Simulation summary

[PBEsol] MnPtAs (manganese platinum arsenide) in F4̄3m: energy of formation = -0.21 eV/atom
[LDA] MoWS2Te2, sheet (remark: doubtful): ionization energy = 5.97 eV
[PBEsol] NiAl₇ intermetallic in I4/mmm, +3.6% biaxial strain in the (001) plane: strain normal to the (001) plane = -1.842 %
[MACE-MPA-0+D3(BJ) (machine-learned potential)] SnPtS4 in P2/m: lowest optical phonon at the zone centre (negative if imaginary) = 97.06 cm⁻¹
[MACE-MPA-0 (machine-learned potential)] Fe1 H2 In1 O4 in Pm (remark: not the ground state; without LO-TO splitting): top optical phonon = 2678 cm-1
[SevenNet-l3i5+D3(BJ) (machine-learned potential)] O3 P2 in Fd3̄m: longitudinal speed of sound in a polycrystal = 2.488 km/s, transverse speed of sound in a polycrystal = 1.407 km/s, elastic Debye temperature = 180.6 K
[PBEsol] ZrNbCrN3 in Imm2, -1.5% biaxial strain in the (001) plane: longest distance from Nb to its first shell of neighbours = 2.262 Å, strain normal to the (001) plane = 1.299 %
[LDA] Ti₂Ru₄PtAl₃ intermetallic in R3m, -3% uniaxial strain along [0001]: density of states within about 0.2 eV of the Fermi level = 0.321 states/eV per atom, energy relative to the unstrained cell = 12.78 meV/atom, uniaxial stress, positive in tension = -10.48 GPa
[HSE06] BaSrTi2O6 in P4/mmm, on the lattice of BaSrHf2O6: calculated band gap = 2.77 eV; vs lab value: Ba0.5Sr0.5TiO3 (alloy, Pm-3m): optical gap 3.2 eV (film, spin-coated at 8000 rpm on Si(100), annealed 850 C, reflectance Tauc plot)
[PBEsol] Ni2 S1 Te1 in Cm: volume = 17.2 Å³/atom
[LDA] FeCo2NiB4 in Pm, -2% biaxial strain in the (010) plane: longest distance from Co to its first shell of neighbours = 2.126 Å, strain normal to the (010) plane = 1.982 %
[LDA] Re2 S3 Se1 in Cm: energy of formation = -0.46 eV/atom
[PBE] C1 Ge1 Si4 in Imm2: density of states within about 0.2 eV of the Fermi level = 0.068 states/eV per atom
[PBEsol] Mn3Co2Ni7 in P2/m, -0.8% biaxial strain in the (001) plane: volume = 10.5 Å³/atom
[PBEsol] HgPbO₃ (mercury lead oxide) in R32, +2% biaxial strain in the (0001) plane, other dimensions held (remark: doubtful): density of states within about 0.2 eV of the Fermi level = 0.175 states/eV per atom
[GFN1-xTB (tight binding)] C6 Si5 Sn1 in R3, -1.6% biaxial strain in the (0001) plane: hole mass (harmonic mean over directions) = 1.032 m_e, energy relative to the unstrained cell = 8.730 meV/atom, mean in-plane stress, positive in tension = -7.753 GPa
[PBE] SnNbGe2 in P3m1: density = 5.310 g/cm³, mean distance to the nearest neighbour = 2.579 Å, lattice constant a = 4.218 Å, lattice constant c = 7.244 Å, mean distance from the Nb site to its 4 nearest neighbours = 2.565 Å
[PBEsol] O4 Si1 Ti1 in Cmmm: lowest optical phonon at the zone centre (negative if imaginary) = 81.19 cm⁻¹
[PBE] RuBi₂FeO₆ (ruthenium bismuth iron oxide) in C2/m: net moment = 0.49 μB/atom
[vdW-DF-cx] corundum-type Ga₂O₃, +2.4% uniaxial strain along [11-20]: calculated band gap = 2.52 eV; vs lab value: unstrained Ga2O3 (α, corundum, R-3c): band gap 5.1 eV
[MACE-MPA-0 (machine-learned potential)] AuInFe₄Se₈ (gold indium iron selenide) in F4̄3m: bulk modulus = 40 GPa
[PBEsol] Sr₂TiNbO₆ (strontium titanium niobium oxide) in P4/mmm, -0.8% biaxial strain in the (110) plane: strain normal to the (110) plane = 0.617 %
[PET-OMAD-S (machine-learned potential)] Al2 As4 Ga3 In1 P2 in P1, P1 order with 43% unlike pairs: volume = 22.7 Å³/atom
[PBEsol+D3(BJ)] In₃GaAs₄ (indium gallium arsenide) in Amm2, at 4 GPa: calculated band gap = 0.00 eV; vs lab value: In3GaAs4 (alloy, F-43m) at ambient pressure: band gap 0.57 eV (13 K, photoluminescence)